Computed values

At the PBE+D3(BJ) level, Fe2MgO8Sb2Sr2 (space group I4/mmm, tetragonal) shows a calculated VBM–CBM gap of 0.0 eV.
At the GGA-PBE level, O6Pb2SnTi (space group Amm2, orthorhombic) shows a calculated VBM–CBM gap of 1.8 eV.
At the HSE06@PBE level, Pb6SeTe5 (space group C2/m, monoclinic) shows a calculated VBM–CBM gap of 1.1 eV.
At the HSE06@PBE level, 2H-AlN (uniaxial strain ε = +2.4% along [0001]) shows a calculated VBM–CBM gap of 5.5 eV. In the lab, unstrained AlN (2H, P63mc) shows a band gap of 6.2 eV (300 K).
According to PW91, O3ScY (space group R3c, rhombohedral) has a calculated VBM–CBM gap of 4.5 eV. In the lab, O3ScY (amorphous) shows a band gap of 6.0 eV (film).
According to PBE0@PBE, alpha-PbO2-type O2Sn has a calculated VBM–CBM gap of 3.7 eV. Experimentally, O2Sn (Pbcn) has a band gap of 3.74 eV (film, optical transmission).
At the WC level, ordered Cd0.25Zn0.75S (space group P3m1, trigonal) shows a calculated VBM–CBM gap of 1.5 eV. In the lab, Cd0.25Zn0.75S (alloy, P63mc) shows a band gap of 3.2 eV (film, optical absorption).
At the GGA-PBEsol level, a sheet of HfTiSe4 (on the lattice of HfZrSe4) (remark: doubtful: the gap is so narrow that the bands may be crossed or inverted) shows a calculated VBM–CBM gap of 0.1 eV.
According to PBE0, Ge2Si (space group P3m1, trigonal) (uniaxial strain ε = +2% along [11-20]) has a calculated VBM–CBM gap of 1.3 eV.
According to GGA-PBE, Sr2HfZrO6 (space group P4/mmm) has a calculated VBM–CBM gap of 3.4 eV.
At the optB88-vdW level, Bi-IV (-1% biaxial strain parallel to (001)) shows a calculated VBM–CBM gap of 0.0 eV. Measurements on Bi (phase not stated) find a band gap of 0.8 eV (monolayer, planar honeycomb bonded to SiC(0001), topologically nontrivial gap).
At the HSE06@PBE level, BiNbO6Sr2 (space group I4/m, tetragonal) shows a calculated VBM–CBM gap of 3.5 eV.
At the vdW-DF-cx level, AlClCuN (space group R3m, rhombohedral) shows a calculated VBM–CBM gap of 0.0 eV.
According to rVV10, Ni4GeSi3 (space group R3) (-1.2% biaxial strain in the (0001) plane) has a calculated VBM–CBM gap of 0.0 eV.
According to HSEsol, W2SeTe3 (space group P3m1) (+1.2% biaxial strain in the (0001) plane) has a calculated VBM–CBM gap of 0.9 eV.
At the HSE level, O8Si3Ti (space group Immm, orthorhombic) shows a calculated VBM–CBM gap of 3.6 eV.